{"formula": "iridium monosilicide", "sg": "Pnma", "case": "neutral iridium-site vacancy (V(Ir)), removed Ir referred to the pure element", "xc": "DFT (r2SCAN)", "remark": "not checked against measurements", "defect formation energy [eV]": 1.9}
{"formula": "tantalum carbide", "sg": "Fm-3m", "case": "neutral tantalum-site vacancy (V(Ta)), removed Ta referred to the pure element", "xc": "RPBE on rescaled r2SCAN geometries", "remark": "not checked against measurements", "defect formation energy [eV]": 3.3}
{"formula": "tantalum aluminum carbide (Ta2AlC)", "sg": "P6_3/mmc", "case": "neutral aluminum-site vacancy (V(Al)), removed Al referred to the pure element", "xc": "RPBE on rescaled r2SCAN geometries", "remark": "not checked against measurements", "defect formation energy [eV]": 2.7}
{"formula": "Ti2AlC", "sg": "P63/mmc", "case": "neutral Ti vacancy, reconstructed, with one Al atom moved from its own site to a site of Ti, removed Ti referred to the pure element", "xc": "DFT (r2SCAN)", "remark": "not checked against measurements", "defect formation energy [eV]": 4.5}
{"formula": "Zr", "sg": "P63/mmc", "case": "neutral Zr vacancy", "xc": "DFT (r2SCAN)", "remark": "not checked against measurements", "defect formation energy [eV]": 2.3, "experimental value": "Zr (β (bcc), Im-3m): vacancy formation energy = 1.75 eV"}
{"formula": "palladium", "sg": "Fm-3m", "case": "neutral vacancy (V(Pd))", "xc": "PBEsol on rescaled r2SCAN geometries", "remark": "not checked against measurements; run without spin, though r2SCAN would give the crystal moments", "defect formation energy [eV]": 1.4, "experimental value": "Pd (Fm-3m): vacancy formation energy = 1.85 eV (by positron annihilation)"}
{"formula": "purple plague", "sg": "Fm-3m", "case": "neutral gold-site vacancy (V(Au)), removed Au referred to the pure element", "xc": "DFT (r2SCAN)", "remark": "not checked against measurements", "defect formation energy [eV]": 3.1}
{"formula": "HfN", "sg": "Fm-3m", "case": "neutral Hf vacancy, removed Hf referred to the pure element", "xc": "PBEsol on rescaled r2SCAN geometries", "remark": "not checked against measurements", "defect formation energy [eV]": 2.2}
{"formula": "titanium aluminum nitride (TiAlN2)", "sg": "I4_1/amd", "case": "neutral titanium-site vacancy (V(Ti)), reconstructed, with one Al atom moved from its own site to a site of Ti, removed Ti referred to the pure element", "xc": "RPBE on rescaled r2SCAN geometries", "remark": "not checked against measurements", "defect formation energy [eV]": 2.1}
{"formula": "intermetallic RuTi", "sg": "Pm-3m", "case": "neutral titanium-site vacancy (V(Ti)), removed Ti referred to the pure element", "xc": "RPBE on rescaled r2SCAN geometries", "remark": "not checked against measurements", "defect formation energy [eV]": 3.4}
{"formula": "CoSi", "sg": "P213", "case": "neutral Co vacancy, removed Co referred to the pure element", "xc": "DFT (r2SCAN)", "remark": "not checked against measurements", "defect formation energy [eV]": 1.2}
{"formula": "iridium", "sg": "Fm-3m", "case": "neutral vacancy (V(Ir))", "xc": "PBEsol on rescaled r2SCAN geometries", "remark": "not checked against measurements", "defect formation energy [eV]": 1.8}